SnGe4Pb (space group C2)
functional: revPBE
calculated band gap: 0.00 eV

cubic perovskite ZnRbF₃, +0.75% [110]/[001] shear strain
functional: GW (G0W0@PBE)
calculated band gap: 7.07 eV

HgFeAl4Se8 (space group F-43m), +1.5% biaxial strain in the (001) plane
functional: PET-OMat-S+D3(BJ) (machine-learned potential)
volume: 22.0 Å³ per atom

Zn₃Cd₂Se₂Te₃ (space group R3m, No. 160), lattice fixed to that of Mg₂Zn₃Se₂Te₃
functional: hybrid DFT (HSE06)
calculated band gap: 1.10 eV

ErCsSe₄ (space group P4/nbm, No. 125), under uniaxial strain of -1.6% in the [001] direction
functional: DFT-PBEsol
remark: not the ground state
mean transverse strain: 0.298 %

AlB5N5P (space group Cm)
functional: PBE+D3(BJ)
volume: 11.9 Å³ per atom

CsCl-type LuHg (space group Pm-3m)
functional: DFT (r2SCAN)
density of states within about 0.2 eV of the Fermi level: 0.572 states/eV per atom
mean Fermi velocity: 6.311 10⁵ m/s

MnCdCl₄, sheet
functional: PBE+U
ionization potential: 7.28 eV

fcc Cu
functional: PBE+D3
volume: 11.3 Å³ per atom
experiment: volume = 11.60 Å³/atom (diffraction)

TiSnPb₂O₆ (space group R3m, No. 160)
functional: hybrid DFT (HSE06)
calculated smallest direct gap: 3.843 eV

TiNbGeSi₃ (space group C2, No. 5)
functional: revPBE
remark: doubtful: it includes the strain energy of another functional's geometry
energy of formation: -0.47 eV per atom

GaInScN₃ (space group P3m1, No. 156), -0.8% biaxial strain parallel to (10-10)
functional: DFT-PBEsol
lattice constant c: 7.575 Å
density: 6.863 g/cm³
mean distance to the nearest neighbour: 2.188 Å
shortest distance from In to its first shell of neighbours: 2.275 Å
longest distance from In to its first shell of neighbours: 2.304 Å
strain normal to the (10-10) plane: 0.628 %

MoTa₂N₃ (space group P-6, No. 174)
functional: LAK
density of states within about 0.2 eV of the Fermi level: 0.408 states/eV per atom

galena (PbS) (space group Fm-3m, No. 225)
functional: DFT-PBE
lattice constant a: 6.007 Å
density: 7.330 g/cm³
mean distance to the nearest neighbour: 3.004 Å
experiment: a = 5.936 Å (cubic, 299 K), density = 7.61 g/cm³ (cubic)

V₂F (space group Fmmm, No. 69)
functional: DFT-PBEsol
density of states within about 0.2 eV of the Fermi level: 0.812 states/eV per atom
mean Fermi velocity: 3.027 10⁵ m/s

ZrN (space group P63/mmc), +1.5% biaxial strain in the (10-10) plane
functional: DFT-PBE
density of states within about 0.2 eV of the Fermi level: 0.294 states/eV per atom
energy relative to the unstrained cell: 8.602 meV/atom
mean in-plane stress, positive in tension: 7.488 GPa

Zn₂TeS (space group P4/mmm, No. 123)
functional: MACE-MPA-0 (machine-learned potential)
remark: without LO-TO splitting
top optical phonon: 181 cm⁻¹

HfRh3 (space group Pm-3m), -1.2% biaxial strain in the (001) plane
functional: r2SCAN+SOC
volume: 14.8 Å³ per atom
experiment: unstrained HfRh3 (Pm-3m): volume = 14.96 Å³/atom (diffraction)

Ge₃Si₁₃ (space group Cm, No. 8), -0.8% biaxial strain parallel to (001)
functional: GFN1-xTB (tight binding)
hole mass (harmonic mean over directions): 0.273 m_e
energy relative to the unstrained cell: 1.337 meV/atom
mean in-plane stress, positive in tension: -1.200 GPa

CuSn₇O₈ (space group Cm, No. 8)
functional: rev-vdW-DF2
mean distance from the Cu site to its 2 nearest neighbours: 2.018 Å

paraelectric LiNbO3 (space group R-3c)
functional: mBJ
mean electron mass: 0.71 electron masses

diamond cubic Si (space group Fd-3m)
functional: GFN1-xTB (tight binding)
shear modulus (Hill average): 46.81 GPa
Young's modulus (Hill average): 118.4 GPa
elastic constant C11: 129.1 GPa
elastic constant C12: 61.46 GPa
elastic constant C44: 58.20 GPa
Poisson's ratio (Hill average): 0.265
experiment: shear modulus = 64.1 GPa, Young's modulus = 169 GPa (single crystal, bulk crystal), C11 = 166 GPa (single crystal, 300 K), C12 = 64 GPa (single crystal, 300 K), C44 = 79.62 GPa (diamond, 298 K, p-type, 410 ohm cm, ultrasound), Poisson's ratio = 0.28 (cubic)

Cs2PdF6 (space group Fm-3m), +2% uniaxial strain along [111], other dimensions held
functional: DFT-PBEsol
energy relative to the unstrained cell: 0.369 meV/atom
uniaxial stress, positive in tension: 0.497 GPa

In₃Sc₄N₇ (space group C2/m, No. 12)
functional: SevenNet-l3i5 (machine-learned potential)
volume: 12.2 Å³ per atom